{"formula": "RhGeO4", "sg": "Cmmm, No. 65", "case": "uniaxial [010] strain of +2%, laterally clamped", "xc": "PBEsol+DMFT", "highest long-lived on-site d-electron moment in the paramagnetic (PM) phase [μB]": 0.410, "largest instantaneous d-shell moment m_inst [μB]": 1.360, "quasiparticle mass enhancement 1/Z": 1.550}
{"formula": "TaPt5", "sg": "C2/m", "case": "+3% biaxial strain in the (001) plane", "xc": "EAM (force field)", "lowest zone-center optical phonon frequency (negative if imaginary) [cm^-1]": 54.03}
{"formula": "YLa2Al", "sg": "P4/mmm, No. 123", "case": "in the unit cell of MgLa2Y", "xc": "PET-OMAD-S (machine-learned potential)", "remark": "doubtful: it relaxed to a cell whose proportions differ from the given one's by over 8%; without LO-TO splitting", "maximum zone-center phonon frequency (no LO-TO splitting) [cm^-1]": 137}
{"formula": "IrTa", "sg": "Pnma, No. 62", "xc": "vdW-DF3-opt2", "remark": "doubtful: it includes the strain energy of another functional's geometry", "energy per atom referenced to the P4/mmm structure [meV per atom]": 40.04}
{"formula": "PdYLiGe", "sg": "F-43m, No. 216", "xc": "DFT-LDA", "volume per atom [Å3/atom]": 16.2}
{"formula": "Hf3La", "sg": "Cmmm, No. 65", "xc": "MACE-MPA-0 (machine-learned potential)", "volume per atom [Å3/atom]": 24.9}
{"formula": "AgTi3N", "sg": "P63/mmc, No. 194", "xc": "MS2", "E_form [eV atom⁻¹]": -0.74}
{"formula": "ordered In0.2Ga0.2Al0.6N", "sg": "R3m, No. 160", "xc": "PET-OMAD-S (machine-learned potential)", "volume per atom [Å3/atom]": 11.6}
{"formula": "ordered Cd0.25Hg0.75S0.25Te0.75", "sg": "Amm2, No. 38", "case": "+0.8% isotropic strain within the (001) plane", "xc": "Stillinger-Weber (force field)", "remark": "without LO-TO splitting", "maximum zone-center phonon frequency (no LO-TO splitting) [cm^-1]": 333}
{"formula": "CdF2", "sg": "P42/mnm", "xc": "r2SCAN meta-GGA", "ε∞ (isotropic average)": 2.421, "mean long-wavelength refractive index": 1.556, "birefringence Δn (ne − no)": 0.040, "expt.": "CdF2 (C1 (fluorite), Fm-3m): refractive index 1.56 (at 589 nm); CdF2 (fluorite, Fm-3m): electronic permittivity 2.4 (80 K)"}
{"formula": "ordered Sc0.5Al0.5N", "sg": "P3m1, No. 156", "xc": "HSE06 hybrid DFT", "theoretical bandgap energy [eV]": 4.44}
{"formula": "Os2N", "sg": "P63/mmc, No. 194", "xc": "PET-OMat-S (machine-learned potential)", "E_form [eV atom⁻¹]": 0.68}
{"formula": "Al2Si2S3O3", "sg": "P1", "xc": "HSE06 hybrid DFT", "crystal density [g/cm3]": 2.943, "⟨dNN⟩ [Å]": 1.855, "length of lattice vector a [Å]": 5.236, "length of lattice vector b [Å]": 5.259, "c lattice constant [Å]": 6.054, "nearest-neighbor distance averaged over O atoms [Å]": 1.672}
{"formula": "Ga2NAs", "sg": "R3m, No. 160", "case": "under 3 GPa pressure", "xc": "r2SCAN meta-GGA", "remark": "doubtful", "polarization-averaged intraband plasma energy [eV]": 2.230, "ħω_p,ab [eV]": 2.499, "free-carrier plasma energy in the c direction [eV]": 1.560}
{"formula": "Al3CuTa4", "sg": "P3m1, No. 156", "xc": "HSE06 hybrid DFT", "volume per atom [Å3/atom]": 16.8}
{"formula": "ordered Ba2Si0.5Ge0.5O4", "sg": "Pmn21, No. 31", "case": "under 4 GPa pressure", "xc": "PET-OMat-S (machine-learned potential)", "volume per atom [Å3/atom]": 16.2}
{"formula": "Cu3Au-type Ni3Mn", "case": "-1% uniaxial deformation along [001]", "xc": "HISS", "remark": "doubtful: the run may have ended in a false, metastable or unconverged electronic or spin state", "lowest zone-center optical phonon frequency (negative if imaginary) [cm^-1]": 205.7}
{"formula": "Li2InGaTe4", "sg": "I-4", "xc": "r2SCAN meta-GGA", "remark": "without LO-TO splitting", "maximum zone-center phonon frequency (no LO-TO splitting) [cm^-1]": 322}
{"formula": "RuMnP4", "sg": "P2/m, No. 10", "case": "in the unit cell of MnRuAs4", "xc": "MACE-MPA-0 (machine-learned potential)", "lowest zone-center optical phonon frequency (negative if imaginary) [cm^-1]": 131.9}
{"formula": "B4P3Sb", "sg": "P3m1, No. 156", "xc": "HSE06 hybrid DFT", "volume per atom [Å3/atom]": 13.1}
{"formula": "Cd2Co3B2", "sg": "Cmmm, No. 65", "xc": "r2SCAN+rVV10", "magnetization M [Bohr magnetons per atom]": 0.57}
{"formula": "Sn2PbMgS3Se", "sg": "Pm, No. 6", "xc": "DFT (PBEsol)", "lowest zone-center optical phonon frequency (negative if imaginary) [cm^-1]": 45.37}
{"formula": "ZnSnN2 (zinc tin nitride)", "sg": "R-3m, No. 166", "xc": "PET-OMAD-S+D3(BJ) (machine-learned potential)", "volume per atom [Å3/atom]": 10.9}
{"formula": "Zn3Ir6MoCr2", "sg": "Cmmm, No. 65", "xc": "DFT (PBEsol)", "longitudinal sound speed in the polycrystalline material [km/s]": 5.260, "S-wave velocity of the polycrystalline material [km/s]": 2.870, "Debye temperature ΘD from the average sound velocity [K]": 400.5}
{"formula": "MgCN2 (magnesium cyanamide)", "sg": "P63/mmc, No. 194", "case": "under 1.5 GPa pressure", "xc": "DD-RSH-CAM", "theoretical bandgap energy [eV]": 6.44}
{"formula": "AlAuTi", "sg": "F-43m, No. 216", "xc": "DFT (PBEsol)", "lowest zone-center optical phonon frequency (negative if imaginary) [cm^-1]": 228.5, "birefringence Δn (ne − no)": 0.000}
{"formula": "ordered In0.25Ga0.75Sb0.5As0.5", "sg": "Pm, No. 6", "xc": "PBEsol+D3(BJ)", "remark": "doubtful: it includes the strain energy of another functional's geometry", "E_form [eV atom⁻¹]": -0.09}
{"formula": "BeMgSn2As4", "sg": "I-42m", "xc": "DFT (PBEsol)", "compression modulus [GPa]": 59}
{"formula": "Al2GaW", "sg": "I4/mmm, No. 139", "xc": "WC", "theoretical bandgap energy [eV]": 0.00}
{"formula": "Ga2SeTe2", "sg": "Imm2, No. 44", "case": "+3% isotropic strain within the (001) plane", "xc": "r2SCAN meta-GGA", "theoretical bandgap energy [eV]": 1.34, "expt.": "unstrained Ga2SeTe2 (defect zincblende with ordered vacancy planes, F-43m): band gap 1.22 eV (optical transmission and reflectance)"}
{"formula": "Cu4TiMg", "sg": "Cmmm, No. 65", "xc": "r2SCAN meta-GGA", "volume per atom [Å3/atom]": 13.3}
{"formula": "ordered LaW2Si0.5Ge1.5C", "sg": "I4mm, No. 107", "xc": "r2SCAN meta-GGA", "length of lattice vector a [Å]": 6.001, "c lattice constant [Å]": 11.22, "crystal density [g/cm3]": 10.55, "⟨dNN⟩ [Å]": 2.354, "Ge–neighbour distance averaged over the 5 closest atoms [Å]": 2.619}